Computed values

With GW (G0W0@PBEsol), we obtain for CsCl-type CsI (Pm-3m) a theoretical minimum direct energy gap of 5.997 eV. When it is measured, the band gap is 6.2 eV.

Calculations on ordered Sc0.5In0.5N (Pmm2) (+1.5% biaxial strain parallel to (001), zero out-of-plane strain) with PBEsol yield a theoretical minimum direct energy gap of 1.320 eV.

With GW (G0W0@PBE), we obtain for Ga3AlN4 (Pm) a theoretical minimum direct energy gap of 3.666 eV. In experiments on Ga3AlN4 (alloy, P63mc), the band gap is 3.95 eV (film, 106 nm, 300 K, spectroscopic ellipsometry).

Calculations on trirutile zinc tantalate (uniaxial [110] strain of -2.4%) with PBE0@PBE yield a theoretical minimum direct energy gap of 5.339 eV. When unstrained ZnTa2O6 (Pbcn) is measured, the band gap is 4.36 eV.